Simulation summary

PBE predicts that tetragonal HfSnSiGeO8 (I-4m2, no. 119) has a harmonic mean of the directional hole effective masses of 2.236 m₀.
TPSS gives cubic Al2PAs (F-43m, no. 216) a harmonic mean of the directional hole effective masses of 0.300 m₀.
PBE predicts that monoclinic AlNbO4 (P21, no. 4) (remark: doubtful) has a harmonic mean of the directional hole effective masses of 2.731 m₀.
PBEsol predicts that orthorhombic MoSeTe (Pmmn, no. 59) has a harmonic mean of the directional hole effective masses of 1.427 m₀.
LDA predicts that Cs2ScTlCl6 (Fm-3m) (+0.8% biaxial strain in the (001) plane) has a harmonic mean of the directional hole effective masses of 0.602 m₀, a strain energy per atom of 0.854 meV atom⁻¹ and an average in-plane stress (tensile positive) of 0.539 GPa.
PBEsol predicts that AlYO3 (P3m1) (at 4.5 GPa) has a harmonic mean of the directional hole effective masses of 1.249 m₀.
LDA predicts that orthorhombic Ga3P2N (Cmc21, no. 36) has a harmonic mean of the directional hole effective masses of 0.488 m₀.
LDA predicts that SrTiO3 (Imma) (-1.6% biaxial strain in the (001) plane) has a harmonic mean of the directional hole effective masses of 1.411 m₀, a strain energy per atom of 7.231 meV atom⁻¹ and an average in-plane stress (tensile positive) of -6.420 GPa.
PBE gives trigonal ZnSiN2 (P3m1, no. 156) a harmonic mean of the directional hole effective masses of 0.582 m₀, a G_VRH of 91.43 GPa, an aggregate Young's modulus Y (VRH) of 231.8 GPa, a second-order elastic constant C11 of 299.4 GPa and a second-order elastic constant C12 of 113.1 GPa.
rev-vdW-DF2 gives InB2N3 (Fmm2) a harmonic mean of the directional hole effective masses of 1.095 m₀.
r2SCAN gives orthorhombic BaSrZr2O6 (Amm2, no. 38) (-2.4% [001] uniaxial strain) a harmonic mean of the directional hole effective masses of 1.287 m₀, a strain energy per atom of 6.005 meV atom⁻¹ and a tension-positive uniaxial stress of -5.629 GPa.
PBE+SOC gives cubic KBiTi2O6 (Fm-3m, no. 225) (at 2 GPa) (remark: doubtful) a harmonic mean of the directional hole effective masses of 1.101 m₀.
GLLB-SC gives orthorhombic Ta3N5 (Imm2, no. 44) (under biaxial strain of -3% in the (001) plane) a harmonic mean of the directional hole effective masses of 0.563 m₀.
r²SCAN+D3(BJ) gives beta-GaSe (P63/mmc, no. 194) (at 0.5 GPa) a harmonic mean of the directional hole effective masses of 0.267 m₀. Measurements on GaSe (hexagonal, P63/mmc) at ambient pressure find a hole mass of 0.8 m_e (in the basal plane).
PBEsol gives hexagonal InGaO3 (P63/mmc) (+3% uniaxial strain along [0001]) a harmonic mean of the directional hole effective masses of 1.701 m₀, a strain energy per atom of 5.988 meV atom⁻¹ and a tension-positive uniaxial stress of 5.899 GPa.
PBE gives orthorhombic BiTaO4 (Cmmm, no. 65) a harmonic mean of the directional hole effective masses of 0.414 m₀.
PBEsol gives defect chalcopyrite CdGa2Se4 (under biaxial strain of +2% in the (110) plane) a harmonic mean of the directional hole effective masses of 0.277 m₀, a strain energy per atom of 4.244 meV atom⁻¹ and an average in-plane stress (tensile positive) of 1.449 GPa.
PBE predicts that a nanosheet of In6Se5S (-1% equibiaxial in-plane strain) (remark: doubtful) has a harmonic mean of the directional hole effective masses of 4.334 m₀.
LDA gives vacancy-ordered double perovskite Cs2TeCl6 (under biaxial strain of -2% in the (001) plane) (remark: doubtful) a harmonic mean of the directional hole effective masses of 1.906 m₀.
r2SCAN predicts that c-HfO2 has a harmonic mean of the directional hole effective masses of 0.710 m₀, a G_VRH of 125.5 GPa, an aggregate Young's modulus Y (VRH) of 327.3 GPa, a second-order elastic constant C11 of 610.6 GPa and a second-order elastic constant C12 of 112.5 GPa. In experiments on HfO2 (P21/c), the shear modulus is 109.2 GPa (powder, sonic resonance at room temperature). In experiments on HfO2 (monoclinic, P21/c), the Young's modulus is 240 GPa (298 K).
PBE gives rhombohedral ScInO3 (R32, no. 155) (under biaxial strain of +2% in the (0001) plane) (remark: doubtful) a harmonic mean of the directional hole effective masses of 1.652 m₀.
PBEsol gives In2AlPAs2 (Imm2) (+3% shear strain between [010] and [001]) a harmonic mean of the directional hole effective masses of 0.112 m₀, a strain energy per atom of 3.034 meV atom⁻¹ and a τ of 1.286 GPa.
PBE+D3(BJ) predicts that orthorhombic SbSI (Pnma, no. 62) (under biaxial strain of +2% in the (001) plane) (remark: doubtful) has a harmonic mean of the directional hole effective masses of 0.470 m₀.
PBE gives chalcopyrite ZnSiAs2 (I-42d) (-3% biaxial strain in the (100) plane, other dimensions held) a harmonic mean of the directional hole effective masses of 0.174 m₀.